DFT results

Compound	Symmetry	Method	Result	expt.
anti-Ruddlesden-Popper Ca₄P₂O	-	GGA-PBE	volumetric mass density 2.574 g/cc; average nearest-neighbour interatomic distance 2.536 angstrom; unit-cell edge length a 4.512 angstrom; lattice constant c 15.10 angstrom; average distance from the P site to its 9 nearest neighbors 3.116 angstrom	a = 4.497 Å
CsCl-type YAu	-	r²SCAN	V/N 23.1 A^3/atom	volume = 22.54 Å³/atom (diffraction)
wurtzite magnesium sulfide	-	rSCAN	calculated energy gap 4.04 eV	-
Pb2SSe	P4/nmm	r²SCAN	calculated energy gap 0.64 eV	PbS0.5Se0.5 (alloy, Fm-3m): band gap = 0.33 eV (300 K)